Ni2AuCd [P4/mmm], -0.5% uniaxial strain along [100] by PET-MAD-S 1.6 (machine-learned potential) → average volume per atom 14.2 A^3/atom
chalcopyrite LiInTe2 [I-42d], +1.6% biaxial strain in the (110) plane by PBEsol+D3(BJ) → average volume per atom 31.2 A^3/atom
β-Ga$_2$Se$_3$ [#9] by PBEsol+D3 → average volume per atom 24.0 A^3/atom; vs experimental value: volume = 24.56 Å³/atom (diffraction)
HfZr$_2$PbO$_8$ [#121], under 10 GPa by DFT (r2SCAN) → average volume per atom 11.1 A^3/atom
TiPdPtGa [#216] by DFT-LDA → average volume per atom 14.5 A^3/atom
ordered Al$_{0.5}$Ga$_{0.5}$F$_3$ [#148] by DFT (r2SCAN) → average volume per atom 11.1 A^3/atom
AgLaSn [#129] by MACE-MPA-0 (machine-learned potential) → average volume per atom 27.5 A^3/atom
CsMgP [#129] by DFT (r2SCAN) → average volume per atom 29.3 A^3/atom
Zn$_4$SeS$_2$Te [#8], +3.6% [100] uniaxial strain by Stillinger-Weber (force field) → average volume per atom 23.2 A^3/atom
YIr3B2 [P6/mmm] by PET-OMat-S (machine-learned potential) → average volume per atom 13.6 A^3/atom; vs experimental value: YIr3B2 (C2/m): volume = 13.18 Å³/atom (diffraction)
In$_2$Au$_4$SbBi [#69] by DFT (r2SCAN) → average volume per atom 23.7 A^3/atom
AlBN$_2$ [#6], biaxially strained by -1.5% in the (100) plane by rev-vdW-DF2 → average volume per atom 9.3 A^3/atom
ordered CdBr$_{1.25}$Cl$_{0.75}$ [#6] by rVV10 → average volume per atom 28.0 A^3/atom
W3Mo [Fm-3m] by HISS → average volume per atom 15.6 A^3/atom
Mg$_3$Zn$_3$GeS$_8$ [#12] by DFT (PBEsol) → average volume per atom 17.5 A^3/atom
hexagonal Fe$_3$Sn, -0.5% [1$\bar{1}$00] uniaxial strain by hybrid DFT (HSE06) → average volume per atom 14.8 A^3/atom; vs experimental value: unstrained Fe3Sn (P63/mmc): volume = 13.98 Å³/atom (diffraction)
NaAlSe$_2$ [#15], biaxially strained by +1.6% in the (001) plane by PET-OMat-S+D3(BJ) (machine-learned potential) (remark: doubtful: it relaxed to a cell whose proportions differ from the given one's by over 8%) → average volume per atom 23.7 A^3/atom
VCr2Co6Al3 [Immm] by DFT (PBEsol) → average volume per atom 11.3 A^3/atom
SrCa$_2$NP [#123] by DFT-LDA → average volume per atom 21.3 A^3/atom
Ba$_2$InO$_4$ [#139] by vdW-DF2 → average volume per atom 18.5 A^3/atom
Cd$_4$SnGeO$_8$ [#12], biaxially strained by +0.5% in the (010) plane by DFT (PBEsol) → average volume per atom 13.3 A^3/atom
KNaCs$_2$Se$_2$ [#99] by DFT-LDA → average volume per atom 35.5 A^3/atom
ScAuZnAl [#216] by DFT (PBEsol) → average volume per atom 16.6 A^3/atom
Li$_2$ZnSiSe$_4$ [#82] by r2SCAN50 → average volume per atom 22.3 A^3/atom